Zr2Pd4HgAu [Cmmm, no. 65] by rev-vdW-DF2 → volume 17.3 Å³ per atom
fcc strontium by r2SCAN → volume 56.6 Å³ per atom [observed: volume 56.32 Å³/atom (diffraction)]
SnS2 [Pna21] by r2SCAN → volume 28.5 Å³ per atom
Zr2CoNi [P21/m], +0.5% biaxial strain in the (001) plane by r2SCAN → volume 16.3 Å³ per atom
Hg7Cu [Fmmm, no. 69] by r2SCAN → volume 23.0 Å³ per atom
MgHgZnSe3 [Pmm2, no. 25] by PET-OMat-S (machine-learned potential) → volume 27.0 Å³ per atom
Cs2Mg2SbBi [P4mm] by r2SCAN → volume 37.7 Å³ per atom
SrCdBiF [P4/nmm, no. 129], +1% uniaxial strain along [110] by PBEsol → volume 23.9 Å³ per atom
Y3InN [Pm-3m, no. 221], +0.75% biaxial strain in the (001) plane by r2SCAN → volume 22.5 Å³ per atom
ScCo4Zn [F-43m, no. 216] by rev-vdW-DF2 → volume 12.5 Å³ per atom
Cd4ZnS4Se [R3m] by r2SCAN → volume 24.8 Å³ per atom
La3AlO [Pm-3m, no. 221] by SevenNet-l3i5 (machine-learned potential) → volume 25.6 Å³ per atom